[optB86b-vdW] tephroite (Mn₂SiO₄): incompressibility = 123 GPa [experiment: bulk modulus 128.8 GPa (ultrasonic resonance)]
[PBE+D3] forsterite (Mg₂SiO₄): incompressibility = 126 GPa [experiment: bulk modulus 127.3 GPa (300 K, isothermal, isotropic average)]